We ran r²SCAN on FLaO2Pb (P21/m) and found that its compression modulus is 44 GPa.
We ran GFN1-xTB (tight binding) on Ge4Sn (R3m) and found that its compression modulus is 65 GPa.
We ran SevenNet-l3i5 (machine-learned potential) on BaNi2Si (Pmmn) and found that its compression modulus is 60 GPa.
We ran GGA-PBEsol on Mg3OZn (Pm-3m) and found that its compression modulus is 72 GPa.
When Lu4Se5S (P-1) is calculated with GGA-PBEsol, the compression modulus is 52 GPa.
When AgMgZn4 (P-6) is calculated with GGA-PBEsol, the compression modulus is 74 GPa.
When ILi6O5P (F-43m) is calculated with SevenNet-0+D3(BJ) (machine-learned potential), the compression modulus is 62 GPa.
We ran GGA-PBEsol on As2CsMg4P (P4/mmm) and found that its compression modulus is 30 GPa.
When GeMg2 (P-62m) is calculated with GGA-PBEsol, the compression modulus is 56 GPa. Measurements on GeMg2 (Fm-3m) find a bulk modulus of 54.6 GPa (single crystal, from measured single-crystal elastic constants).
When Ge2Pb3Si (P3m1) is calculated with PET-OMat-S (machine-learned potential), the compression modulus is 40 GPa.
When AgRhSr2 (P4/mmm) is calculated with HSE, the compression modulus is 38 GPa.
When GaNSr (P4/nmm) is calculated with GGA-PBEsol, the compression modulus is 68 GPa.
We ran PET-OMat-S (machine-learned potential) on Mo3Pt2W3 (P-4m2) and found that its compression modulus is 261 GPa.
We ran GGA-PBEsol on SrLuPt2Ga2 (P-3m1) and found that its compression modulus is 84 GPa.
When CuInSe3Sr (P21/m) is calculated with PET-OMAD-S+D3(BJ) (machine-learned potential), the compression modulus is 51 GPa.
When NaSe2Tl (P-6m2) is calculated with GGA-PBEsol, the compression modulus is 28 GPa.
We ran PET-OMat-S (machine-learned potential) on Nb5Pt (Cmmm) and found that its compression modulus is 188 GPa.
We ran PET-OMAD-S (machine-learned potential) on Ta2ZrTiN4 (P3m1) and found that its compression modulus is 276 GPa.
We ran GGA-PBEsol on Sc2SnAs (R-3m) and found that its compression modulus is 77 GPa.
We ran GGA-PBEsol on CsMgN3O6 (R3) and found that its compression modulus is 31 GPa.
When AgGaSc (P-6m2) is calculated with GGA-PBEsol, the compression modulus is 96 GPa.
We ran GGA-PBEsol on AsMoPTa (Imm2) and found that its compression modulus is 212 GPa.
When MoNa2O2Se2 (C2/c) is calculated with r²SCAN, the compression modulus is 15 GPa.
We ran GGA-PBEsol on InLu2S (R-3m) and found that its compression modulus is 81 GPa.
We ran PET-OMAD-S (machine-learned potential) on CaO2Sr (R-3m) and found that its compression modulus is 101 GPa.
We ran PET-MAD-S 1.6 (machine-learned potential) on Cd2Hg2S3Te (Pm) and found that its compression modulus is 51 GPa.
We ran GGA-PBEsol on AuIn2Nb (P4/mmm) and found that its compression modulus is 133 GPa.
When AlGa3S4Se4Sr2 (Pm) is calculated with PET-OMat-S (machine-learned potential), the compression modulus is 32 GPa.
When MgTl2Se4 (P-42m) is calculated with PET-OMAD-S (machine-learned potential), the compression modulus is 27 GPa.
We ran GGA-PBEsol on Au3Cu2La (P6/mmm) and found that its compression modulus is 128 GPa.
When Co2NNiZn (P4/mmm) is calculated with GGA-PBEsol, the compression modulus is 225 GPa.
We ran GGA-PBEsol on F4MgRbTl (I4mm) and found that its compression modulus is 42 GPa.